Calculated properties

Crystal & Space group & System & lab value & Method & Remark & Highest Γ-point phonon frequency [cm^-1] \\
\hline
Li2CoCl4 & Cmmm & - & - & DFT (PBEsol) & without LO-TO splitting & 345 \\
Zn$_{3}$Cd$_{2}$S$_{3}$Se$_{2}$ & R3m, No. 160 & - & - & Stillinger-Weber (force field) & without LO-TO splitting & 445 \\
MoSeTe & - & 2D form & - & DFT-LDA & without LO-TO splitting & 325 \\
Al$_{4}$P$_{3}$Bi & Amm2, No. 38 & - & - & DFT (PBE) & without LO-TO splitting & 417 \\
CeLaSb2Te2 & P4mm & - & - & PET-OMat-S (machine-learned potential) & without LO-TO splitting & 132 \\
In3Te2S & P-3m1 & - & - & SevenNet-l3i5 (machine-learned potential) & without LO-TO splitting & 119 \\
Ga$_{3}$SbAs$_{2}$ & I$\bar{4}$m2, No. 119 & - & - & r2SCAN meta-GGA & without LO-TO splitting & 254 \\
CdI2-type HfSe$_{2}$ & - & - & - & DFT-LDA & without LO-TO splitting & 220 \\
GeS & - & 2D form, isotropic in-plane strain of +2% & - & DFT (PBE) & without LO-TO splitting & 340 \\
cubic TaBiBa$_{2}$O$_{6}$ & Fm$\bar{3}$m, No. 225 & uniaxial strain ∥ [001]: +0.75% & - & PET-MAD-S 1.6+D3(BJ) (machine-learned potential) & without LO-TO splitting & 789 \\
B20 OsSi & - & +1% equibiaxial strain in (111) & - & DFT (PBEsol) & without LO-TO splitting & 480 \\
B$_{2}$NP & P$\bar{4}$m2, No. 115 & - & - & MACE-MPA-0 (machine-learned potential) & doubtful: it relaxed to a cell whose proportions differ from the given one's by over 8%; without LO-TO splitting & 607 \\
beta-GaS & P6$_{3}$/mmc, No. 194 & -1.5% equibiaxial strain in (0001) & unstrained GaS (layered hexagonal, P63/mmc): highest zone-centre phonon 359 cm⁻¹ (Raman spectroscopy) & PBE+D3(BJ) & without LO-TO splitting & 369 \\
ordered Ge$_{0.625}$Si$_{0.375}$ & P3m1, No. 156 & external pressure of 4 GPa & - & Tersoff (force field) & without LO-TO splitting & 529 \\
fluorite-type CoSi2 & Fm-3m & -3% biaxial strain in the (001) plane & - & GFN1-xTB (tight binding) & without LO-TO splitting & 358 \\
VRb$_{3}$Se$_{4}$ & I$\bar{4}$2m, No. 121 & - & - & PET-OMat-S (machine-learned potential) & without LO-TO splitting & 355 \\